Calculated properties

Crystal; Symmetry; System; Theory; Density of states at the Fermi level [states/eV per atom]; Spin polarisation near the Fermi level [%]; Largest spin moment on one atom [μB]; Energy relative to the unstrained cell [meV/atom]; Uniaxial stress, positive in tension [GPa]; observed
L12 FeNi3; Pm-3m; +1.5% uniaxial strain along [001], other dimensions held; optB88-vdW; 0.804; -62.81; 2.855; 2.192; 4.054; unstrained FeNi3 (Pm-3m): ordered moment 2.75 μB (for Fe, neutron diffraction)